Calculated properties

compound  space group  method  result  experiment
Mn2Co3Ge  P6_3/mmc, hexagonal  PBE  formation enthalpy -0.01 eV/atom  -
Li2Zn(CO3)2  P-1  HSE06  computed direct band gap 7.07 eV  -
YbNi4As2  P4_2/mnm, tetragonal  r2SCAN  mean atomic volume 13.7 Å^3/atom  -
CoB  P6/mmm  r2SCAN  mean atomic volume 8.2 Å^3/atom  CoB (Pnma): volume = 7.86 Å³/atom (diffraction)
NiFeO2(OH)2  Fdd2, orthorhombic  r2SCAN  formation enthalpy -1.23 eV/atom  -
LiPb2TaO5  P4mm, tetragonal  vdW-DF-cx  net spin moment 0.00 μ_B/atom  -
BaBiTeS2  Pm, monoclinic  r2SCAN+rVV10  computed band gap 0.22 eV  -
AgCl3  P-3m1, trigonal  PBE  computed band gap 1.53 eV  -
NaAg3S2  Fd-3m, cubic  r2SCAN+rVV10  computed band gap 1.47 eV  -
Ni(OH)2  Pmn2_1, orthorhombic  r2SCAN  ferromagnetic stabilization energy relative to the lowest competing magnetic order -40 meV per magnetic atom  -
La2AlRhO6  P2_1/c, monoclinic  r2SCAN+rVV10  formation enthalpy -3.06 eV/atom  -
NiCu2Zn  P4/mmm, tetragonal  PBE  density 8.68 g cm⁻³; E_hull (compound itself excluded from the hull) 2 meV/atom; cohesive energy of the solid 3.35 eV/atom; electronic DOS g(E_F) 0.27 per eV per atom  -
EuNi3Cu2  P6/mmm, hexagonal  PBEsol  energy to promote an f electron to empty band states (Hubbard-I limit) 6.3 eV  -
Mn3Rh4Al  P4/mmm, tetragonal  r2SCAN  formation enthalpy -0.63 eV/atom  -
BeClF  Cc, monoclinic  r2SCAN  ε_∞ (r2SCAN) 2.17  -
AgTaCl7  P-1, triclinic  r2SCAN  net spin moment 0.00 μ_B/atom  -